DFT (r2SCAN) predicts that an ordered W0.5Mo0.5N(11-20) slab (space group P3m1, no. 156) (8.8 Å thick film) has a work function φ of 4.1 eV.
DFT (PBEsol) predicts that a NiAs-type zirconium monotelluride(10-10) slab (9.6 Å thick film) has a work function φ of 3.7 eV.
DFT (PBE) gives a Bi dopant on a Te site in a sheet of HfSTe (with 25% bismuth) (remark: doubtful) a work function φ of 4.7 eV.
Measurements on MoTe2 (1T' (monoclinic), P21/m) find a work function of 4.5 eV (film, UPS). PBE+D3(BJ) gives a sheet of MoTe2 (space group P21/m) (3 layers) a work function φ of 4.4 eV.